crystal & symmetry & system & method & remark & result & measured \\
\hline
CuKTe & P$\bar{6}$m2, No. 187 & - & SevenNet-l3i5 (machine-learned potential) & - & atomic volume 30 Å³ per atom & CuKTe (P63/mmc): volume 28.57 Å³/atom (diffraction) \\
Ga$_3$In$_2$P$_2$Sb$_3$ & Cm, No. 8 & - & HSE06 hybrid DFT & - & atomic volume 27 Å³ per atom & - \\
(10$\bar{1}$0)-oriented AsTe$_2$ surface & P$\bar{3}$m1, No. 164 & 14.3 Å thick & HISS & - & theoretical bandgap energy 0.0 eV & - \\
CuIrTi$_6$ & Pm$\bar{3}$, No. 200 & - & r2SCAN meta-GGA & - & density of electronic states g(E) within roughly 0.4 eV on either side of the Fermi level 1.254 states/eV per atom & - \\
(010)-oriented Co$_2$NiSe$_4$ surface & C2/m, No. 12 & 8.9 Å thick & DFT (PBEsol) & - & work function Φ 5.1 eV & - \\
Al$_7$AgCa$_2$ & P4mm, No. 99 & neutral calcium-on-aluminum antisite defect (site 1 of 5), simulation box of 40 atoms & HSE06 hybrid DFT & - & density of electronic states g(E) within roughly 0.4 eV on either side of the Fermi level 0.244 states/eV per atom & - \\
(11$\bar{2}$0)-oriented AlZr$_2$C surface & R$\bar{3}$m, No. 166 & 4.9 Å thick & r2SCAN meta-GGA & - & density of electronic states g(E) within roughly 0.2 eV on either side of the Fermi level 0.718 states/eV per atom & - \\
Ni$_{10}$ScLa & Pmmm, No. 47 & neutral lanthanum-on-nickel antisite defect (site 1 of 5), simulation box of 24 atoms & r2SCAN meta-GGA & - & average outward displacement of the defect's nearest neighbors 0.090 angstrom; maximum host-atom displacement 0.545 angstrom & - \\
(100)-oriented Ni$_4$Pt$_3$Co$_2$ surface & C2/m, No. 12 & 10.4 Å thick & HSE06 hybrid DFT & - & magnetic moment 1.0 μB per atom & - \\
BiNi & Cmcm, No. 63 & - & BEEF-vdW & - & density of electronic states g(E) within roughly 0.4 eV on either side of the Fermi level 0.637 states/eV per atom & - \\
(11$\bar{2}$0)-oriented ZrKTe$_2$ surface & R3m, No. 160 & 8.1 Å thick & MS0 & doubtful: it includes the strain energy of another functional's geometry & surface energy σ 0.3 J/m^2 & - \\
(010)-oriented Sn$_3$CuNi$_3$ surface & Cm, No. 8 & 4.0 Å thick & HSE06 hybrid DFT & - & work function Φ 4.6 eV & - \\
Sn3S4Se2 & R3 & sheet, 2 layers & HISS & - & m$_e$* 0.34 m0 & - \\
FeOsBaO$_6$ & P312, No. 149 & - & r2SCAN meta-GGA & - & theoretical bandgap energy 0.0 eV & - \\
CaSr$_5$O$_6$ & C2/m, No. 12 & sulfur substitutional on oxygen (site 2 of 2), site fraction 1/24 & HSE06 hybrid DFT & - & theoretical max. energy gap near E$_F$ 4.630 eV; theoretical electronic gap between occupied and empty levels 4.630 eV & - \\
(10$\bar{1}$0)-oriented Ni$_3$Pd$_3$Ge$_2$Si surface & P$\bar{6}$2m, No. 189 & 10.7 Å thick & DFT (PBEsol) & - & work function Φ 4.7 eV & - \\